Co3Pt [P4/mmm, no. 123] | DFT-r2SCAN | cell volume per atom 12 Å^3/atom
wurtzite InAs [P63mc] | MACE-MPA-0+D3(BJ) (machine-learned potential) | cell volume per atom 29 Å^3/atom; vs lab value: InAs (F-43m): volume = 27.79 Å³/atom (diffraction)
SrCaGe2N2 [P21/m, no. 11], SL with (m, n) = (2, 2) | DFT-HSE06 | cell volume per atom 17 Å^3/atom
Ta4V2FeRu [P4/mmm, no. 123], SL with (m, n) = (2, 2) | DFT-PBEsol | cell volume per atom 15 Å^3/atom
Hf2CoNi [Amm2, no. 38] | PET-OMat-S (machine-learned potential) | cell volume per atom 16 Å^3/atom
CeIrSi [I41md, no. 109] | DFT-r2SCAN | cell volume per atom 20 Å^3/atom; vs lab value: CeIrSi (P213): volume = 20.75 Å³/atom (diffraction)
TiVB2 [C2/m, no. 12], SL with (m, n) = (2, 2) | DFT-PBEsol | cell volume per atom 10 Å^3/atom
MgSnSe2 [P4/mmm, no. 123], SL with (m, n) = (1, 1) | DFT-PBEsol | cell volume per atom 24 Å^3/atom
MoCo3Pt4 [I4/mmm, no. 139] | DFT-r2SCAN | cell volume per atom 14 Å^3/atom
gold [Im-3m, no. 229] | DFT (LDA) | cell volume per atom 17 Å^3/atom; vs lab value: Au (Fm-3m): volume = 16.88 Å³/atom (293 K, diffraction)
CaZnP [C2/m, no. 12] | BLYP+D3(BJ) | cell volume per atom 20 Å^3/atom
CrHfTaC3 [Imm2, no. 44] | SevenNet-0 (machine-learned potential) | cell volume per atom 11 Å^3/atom